With SevenNet-l3i5 (machine-learned potential), we obtain for rutile NiF$_{2}$ a volume of 11.5 A^3/atom. As measured, it has a volume of 11.12 Å³/atom (diffraction).

With DFT (PBEsol), we obtain for MgTa$_{2}$O$_{6}$ (P$\bar{4}$2$_{1}$m) a volume of 11.5 A^3/atom. Experimentally, MgTa2O6 (P42/mnm) has a volume of 11.38 Å³/atom (diffraction).

With RPBE, we obtain for RuCo2NiSi8 (P4/mmm) a volume of 13.8 A^3/atom.

Calculations on tetragonal HfO$_{2}$ with r2SCAN meta-GGA yield a volume of 11.1 A^3/atom. In the lab, HfO2 (P21/c) shows a volume of 11.53 Å³/atom (diffraction).

Calculations on GeSiO$_{4}$ (P321) (P321 configuration, 25% heteroatomic pairs) with r2SCAN meta-GGA yield a volume of 16.7 A^3/atom.

With DFT (PBEsol), we obtain for Mg4SeTe3 (P-4m2) (+0.75% biaxial strain in the (100) plane) a volume of 31.7 A^3/atom.

With DFT (PBE), we obtain for YCoSn$_{4}$ (Cmmm) a volume of 23.4 A^3/atom.

Calculations on KAgIn$_{2}$Se$_{4}$ (I$\bar{4}$) (under 2 GPa pressure) with SevenNet-l3i5 (machine-learned potential) yield a volume of 28.3 A^3/atom.

With DFT (PBE), we obtain for CdHgSe$_{2}$ (C2) a volume of 27.0 A^3/atom.

With DFT (PBEsol), we obtain for SnWO5 (Amm2) a volume of 14.0 A^3/atom.

Calculations on VTiC$_{2}$ (R$\bar{3}$m) with LAK yield a volume of 9.7 A^3/atom.

Calculations on Pb$_{3}$Hg$_{2}$Te$_{5}$ (C2/m) (+1.2% equibiaxial strain in (100)) with MACE-MPA-0 (machine-learned potential) yield a volume of 33.7 A^3/atom.

With SevenNet-l3i5 (machine-learned potential), we obtain for K$_{4}$PbI$_{6}$ (Pbam) (under uniaxial strain of +2% in the [001] direction) a volume of 45.0 A^3/atom.

Calculations on Ni2AsBr (#115) with MACE-MPA-0 (machine-learned potential) yield a volume of 19.0 A^3/atom.

With PET-OMat-S (machine-learned potential), we obtain for Cu$_{4}$InBi (P$\bar{6}$m2) a volume of 17.1 A^3/atom.

Calculations on Sc$_{4}$In$_{3}$YN$_{8}$ (Pm) (-1.6% equibiaxial strain in (001)) with r2SCAN meta-GGA yield a volume of 12.0 A^3/atom.